With GGA-PBEsol, we obtain for CaHgBi (No. 189) a volume of 29 Å^3/atom. Calculations on Ca3Mn2O7 (No. 63) with GGA-PBE yield an a of 19.16 Å, a length of lattice vector b of 5.391 Å, a cell parameter along the c axis of 5.290 Å, a crystal density of 4.158 g cm⁻³, a mean nearest-neighbor separation of 2.005 Å and a minimum first-shell distance around Ca of 2.296 Å. As measured, it has a = 19.37, b = 5.27, c = 5.27 Å (diffraction, on the paper's own axes). Calculations on Mg3Ni3As4 (P-43m) with PW91 (remark: doubtful) yield a DOS within ~0.2 eV of E_F of 0.518 states/eV per atom. Calculations on R8 elemental silicon with r²SCAN yield a shear sound speed (polycrystalline) of 5.336 km s⁻¹ and a Debye temperature (elastic) of 665.6 K. In the lab, Si (Fd-3m) shows a transverse speed of sound of 5.34 km/s. In the lab, Si (phase not stated) shows a Debye temperature of 625 K (100 to 300 K, calorimetric, chosen to fit specific heat at 100-300 K).